Calculated properties

ZnAs2 (I4_122) by DFT (r2SCAN) → band gap E_g neglecting spin-orbit coupling (r2SCAN) 0.71 eV [experiment: ZnAs2 (P21/c): band gap = 0.98 eV (300 K, exciton line in transmission plus binding energy)]
Ba4Sb2O9 (P6_3/m) by DFT (r2SCAN) → band gap E_g neglecting spin-orbit coupling (r2SCAN) 3.95 eV